1. In₃CuLa₄ in Pmm2: PBEsol (remark: without LO-TO splitting) highest Γ-point phonon frequency 169 cm-1
2. VTi₂Si₃ in Amm2: optB86b-vdW density of states within about 0.2 eV of the Fermi energy 0.657 states/eV per atom
3. N4S5 in P21: r²SCAN+D3(BJ)-ATM (remark: doubtful) directionally averaged hole effective mass (harmonic mean) 2.195 m0
4. kesterite ZnCu₂GeS₄ in I-4, (110)-plane biaxial strain: +3%, cell clamped out of plane: PBEsol (remark: without LO-TO splitting) highest Γ-point phonon frequency 333 cm-1
5. Ca3Sn2O7 in Cmmm: MACE-MPA-0 (machine-learned potential) (remark: without LO-TO splitting) highest Γ-point phonon frequency 822 cm-1
6. CoNi2 in I4/mmm, -1% biaxial strain in the (001) plane: LDA density of states within about 0.2 eV of the Fermi energy 0.991 states/eV per atom, average electron speed at the Fermi level 3.429 10⁵ m/s, spin polarization near the Fermi level -69.27 %, highest spin moment of any atom 1.770 Bohr magnetons
7. Cu₃Sc₂YO₆ in C2/m: GW (G₀W₀@r²SCAN) computed band gap 3.5 eV
8. W2Ti3C5 in P-6m2: r2SCAN crystal density 8.975 g/cc, average nearest-neighbor distance 2.187 Å, lattice constant a 2.972 Å, lattice constant c 13.82 Å, mean distance d_avg of the 6 nearest atoms from the Ti site 2.218 Å
9. BaNiO3 in P63mc, -3% uniaxial strain along [11-20]: PBEsol lowest Γ-point phonon frequency excluding acoustic modes (imaginary reported as negative) 16.20 cm-1
10. Na2HgBr3Cl in Cm: r2SCAN conduction-band effective mass 0.38 m0
11. cubic SiP₂: PBEsol average volume per atom 15 Å³ per atom [experiment: volume 15.36 Å³/atom (diffraction)]
12. ordered CsBa₀.₇₅Sr₀.₂₅As₀.₅Sb₀.₅ in Fmm2: HSE06 computed band gap 1.5 eV